First-principles data

| crystal | space group | system | measured | functional | atomic volume [Å^3/atom] |
|---|---|---|---|---|---|
| TiRhCuGa | F-43m, cubic | +2.4% equibiaxial strain in (111) | - | PET-OMat-S (machine-learned potential) | 14.6 |
| YSc2InN | P4/mmm | - | - | PBEsol | 18.7 |
| Pb<sub>3</sub>GeO<sub>4</sub> | I4mm, tetragonal | - | - | MACE-MPA-0 (machine-learned potential) | 20.7 |
| BaFe2C2 | I4/mmm | - | - | PBEsol | 13.5 |
| V7Cr | P-4m2 | - | - | r2SCAN | 13.2 |
| ordered Si<sub>0.5</sub>Ge<sub>0.5</sub>C | P-4m2, tetragonal | - | - | GFN1-xTB (tight binding) | 11.8 |
| In<sub>2</sub>CuAg | Pm, monoclinic | - | - | HISS | 19.5 |
| Hf<sub>3</sub>SiO<sub>8</sub> | Immm, orthorhombic | - | - | PET-OMat-S+D3(BJ) (machine-learned potential) | 11.3 |
| TiTaMoAl | Pmmm, orthorhombic | - | - | rMS-RPBEl | 16.3 |
| PbGe7 | Pmm2 | - | - | r2SCAN | 24.9 |
| RuNiCuGa | F-43m, cubic | - | - | HSE06 | 12.3 |
| TeO2 | P212121 | - | volume = 15.23 Å³/atom (diffraction) | r2SCAN | 15.7 |
| AuGaTe2 | I-42d | - | - | r2SCAN | 30.1 |
| ZrW<sub>3</sub>Se<sub>7</sub>Te | P3m1, trigonal | - | - | r2SCAN+D3(BJ) | 22.2 |
| inverse perovskite Lu<sub>3</sub>InN | - | - | volume = 20.39 Å³/atom (diffraction) | PBEsol | 19.7 |
| Co<sub>5</sub>NiAl<sub>2</sub> | I4/mmm, tetragonal | - | - | PET-OMat-S (machine-learned potential) | 11.4 |